{"compound": "Y4P4Te3Se", "space_group": "Cm", "method": "MGGAC", "calculated band gap E_g [eV]": 0.00}
{"compound": "SrCa2O3", "space_group": "P-3m1, trigonal", "method": "DFT (r2SCAN)", "unit-cell parameter a [Å]": 3.483, "lattice parameter c [Å]": 8.556}
{"compound": "Nb4RhPt3", "space_group": "P4/mmm, tetragonal", "system": "(110) slab, 5.9 Å thick layer", "method": "DFT-PBEsol", "workfunction [eV]": 4.56}
{"compound": "BaAu3Bi3", "space_group": "P63/m, hexagonal", "system": "point defect V(Au) (q = 0), 28 atoms per supercell", "method": "r²SCAN+D3(BJ)-ATM", "density of states N(E) averaged over approximately E_F ± 0.4 eV [states/eV per atom]": 0.385}
{"compound": "tetragonal spinel MnV2O4", "space_group": "I41/amd, tetragonal", "method": "DFT-PBEsol", "remark": "not the ground state", "density of states N(E) averaged over approximately E_F ± 0.4 eV [states/eV per atom]": 0.808, "spin polarization near E_F [%]": 66.07, "largest on-site spin moment [Bohr magnetons]": 3.938, "experiment": "MnV2O4 (Fd-3m): ordered moment = 4.2 μB (for Mn, roughly, at 5 K, by neutron diffraction, on a powder)"}
{"compound": "Y2BiTe", "space_group": "R-3m", "system": "neutral Te vacancy, 28-atom cell, from the pure elements", "method": "DFT (r2SCAN)", "ΔE_f [eV]": 4.10}
{"compound": "Hg2ZnSTe2", "space_group": "I-4m2, tetragonal", "system": "(100) slab, 8.7 Å thick layer", "method": "HSEsol", "calculated band gap E_g [eV]": 1.28}
{"compound": "Mg14GaSn", "space_group": "Amm2", "system": "neutral Ga-on-Mg antisite (site 2 of 7), 32-atom cell, from the pure elements", "method": "DFT (LDA)", "remark": "doubtful: it includes the strain energy of another functional's geometry", "ΔE_f [eV]": 0.01}
{"compound": "MgHfTiO5", "space_group": "Cmc21, orthorhombic", "method": "DD-RSH-CAM", "calculated band gap E_g [eV]": 6.54}
{"compound": "cadmium metastannate", "space_group": "Pnma, orthorhombic", "system": "point defect Au(Cd), substitution level 1/8", "method": "DFT (r2SCAN)", "ΔE_sub [eV]": 4.06}
{"compound": "TaPd", "space_group": "P4/nmm, tetragonal", "system": "point defect Na(Ta), substitution level 1/16", "method": "r²SCAN+rVV10+SOC", "density of states N(E) averaged over approximately E_F ± 0.4 eV [states/eV per atom]": 0.459}
{"compound": "Mg4Pt2GaGe", "space_group": "P-6m2", "method": "r²SCAN+rVV10", "calculated band gap E_g [eV]": 0.00}
{"compound": "YPd3Au4", "space_group": "I4/mmm, tetragonal", "method": "DFT-PBEsol", "lowest zone-centre optic mode frequency (negative when imaginary) [cm^-1]": 63.26}
{"compound": "Na3Ba3PBi2", "space_group": "P-62m, hexagonal", "system": "(10-10) slab, 7.2 Å thick layer", "method": "HISS", "remark": "doubtful: it includes the strain energy of another functional's geometry", "γ_surf [J/m^2]": 0.62}
{"compound": "Ta3As", "space_group": "I-4", "system": "(110) surface, 14.5 Å film", "method": "DFT-PBEsol", "calculated band gap E_g [eV]": 0.00}
{"compound": "Mo3S5Te", "system": "neutral Mo vacancy (next to 5 S and 1 Te) in a sheet, 27-atom cell, from the pure elements", "method": "SevenNet-l3i5 (machine-learned potential)", "ΔE_f [eV]": 4.37}